Computed values

AM05 run on lutetium sulfide (Lu2S3) in Pnma, ε_[001] = +2%, uniaxial finished: theoretical electronic band gap = 0.60 eV [expt.: unstrained Lu2S3 (R-3c): band gap = 3.2 eV]
HSE06 run on Cs2ThBr6 in Fm-3m, same cell size and shape as Cs2ThI6 finished: theoretical electronic band gap = 5.45 eV